SrTi2GeO6 (space group P4/mmm)
functional: PBE
remark: doubtful
hole effective mass (harmonic mean over directions): 1.287 m_e

FeNiB2 (space group Pmc2_1), uniaxially strained by +1.6% along [010], zero transverse strain
functional: PET-OMat-S (machine-learned potential)
strain energy per atom: 2.856 meV atom⁻¹
uniaxial stress σ (positive in tension): 6.991 GPa

C54 titanium disilicide, +0.75% (001) biaxial strain
functional: PET-OMAD-S (machine-learned potential)
volume: 14.0 A^3/atom
experiment: unstrained TiSi2 (Fddd): volume 14.14 Å³/atom (diffraction)

AuGaTe2 (space group P-3m1)
functional: PBEsol
enthalpy of formation: -0.09 eV atom⁻¹

VNb2TaO8 (space group P2/m), -1.5% (100) biaxial strain
functional: PBE
spin polarization around the Fermi energy: 34.47 %

PbHg2Zn2O5 (space group C2/m)
functional: AM05
enthalpy of formation: -0.80 eV atom⁻¹

YAlGa4N6 (space group Cm)
functional: PBE
⟨d⟩ from the Al site to its 4 NNs: 1.933 Å

Cu2MnSn (space group Cmcm), -2.25% biaxial strain in the (100) plane
functional: PET-OMat-S (machine-learned potential)
strain energy per atom: 7.107 meV atom⁻¹
mean in-plane stress σ∥ (positive = tensile): -3.388 GPa

LaYAl2O6 (space group P4/mmm), at 20 GPa
functional: PBE0@PBE
theoretical smallest direct gap: 6.125 eV

TiMn2 (space group P63/mmc), +3% uniaxial strain along [1-100], other dimensions held
functional: PBE
DOS within ~0.4 eV of EF: 1.308 states/eV per atom

hcp nickel (space group P6_3/mmc), -1.6% (11-20) biaxial strain
functional: CHGNet 0.3.0 (machine-learned potential)
volume: 10.6 A^3/atom
experiment: unstrained Ni (Fm-3m): volume 10.94 Å³/atom (diffraction)

TaWTe3S, two-dimensional (2D) nanosheet
functional: WC
WF: 5.00 eV